C44: calculated and measured

### β′-AgZn (Pm-3m)
| source | value | notes |
|---|---|---|
| expt. | 54.8 GPa | ultrasonic pulse-echo data of Matsuo 1980 |
| DFT (LDA) | 72.28 GPa | calculated |
| DFT (PBE) | 54.65 GPa | calculated |
| DFT (PBEsol) | 66.82 GPa | calculated |

### berlinite (AlPO4) (P3121)
| source | value | notes |
|---|---|---|
| expt. | 43.2 GPa | berlinite, 298 K, constant electric field |
| expt. | 42.9 GPa | berlinite, single crystal, approximately constant field |
| DFT (r2SCAN) | 44 GPa | calculated |

### α-LiIO3
| source | value | notes |
|---|---|---|
| expt. | 18 GPa | α, single crystal, constant electric field |
| expt. | 18.2 GPa | point group 6, single crystal |
| expt. | 17.8 GPa | at room temperature, by ultrasonic pulse-echo overlap, on a single crystal |
| DFT (r2SCAN) | 17.7 GPa | calculated |
| DFT (PBEsol) | 22.98 GPa | calculated |
| PET-OMAD-S (machine-learned potential) | 33.42 GPa | calculated |

### CeRhIn5 (P4/mmm)
| source | value | notes |
|---|---|---|
| expt. | 43.4 GPa | tetragonal HoCoGa5 type, single crystal, 300 K, resonant ultrasound spectroscopy |
| revPBE+D3 | 50 GPa | calculated |
| DFT (LDA) | 51.6 GPa | calculated |
| DFT (PBEsol) | 48.5 GPa | calculated |

### URu2Si2 (I4/mmm)
| source | value | notes |
|---|---|---|
| expt. | 97.2 GPa | 4.2 K, ultrasonic sound velocity |
| expt. | 101.8 GPa | 20 K, resonant ultrasound spectroscopy |
| DFT (r2SCAN) | 87.1 GPa | calculated |

### 2H graphite (C)
| source | value | notes |
|---|---|---|
| expt. | 4 GPa | graphite, velocity of sound |
| expt. | 4.6 GPa | graphite |
| expt. | 3.84 GPa | graphite, from TA phonon dispersion slope, inelastic neutron scattering |
| optB88-vdW | 8.12 GPa | calculated |
| DFT (LDA) | 4.78 GPa | calculated |
| GFN1-xTB (tight binding) | 0.73 GPa | calculated |

### Pb (Fm-3m)
| source | value | notes |
|---|---|---|
| expt. | 14.4 GPa | single crystal, 293 K, ultrasonic |
| expt. | 14.9 GPa | single crystal |
| BLYP | 11.2 GPa | calculated |
| hybrid DFT (HSE06) | 19.7 GPa | calculated |
| DFT (r2SCAN) | 17.2 GPa | calculated |

### rock-salt EuS (Fm-3m)
| source | value | notes |
|---|---|---|
| expt. | 27 GPa | ultrasonic velocity |
| expt. | 27.3 GPa | cubic, 77 K |
| DFT (PBEsol) | 30.1 GPa | calculated |
| DFT (LDA) | 31.8 GPa | calculated |
| DFT (PBE) | 28.7 GPa | calculated |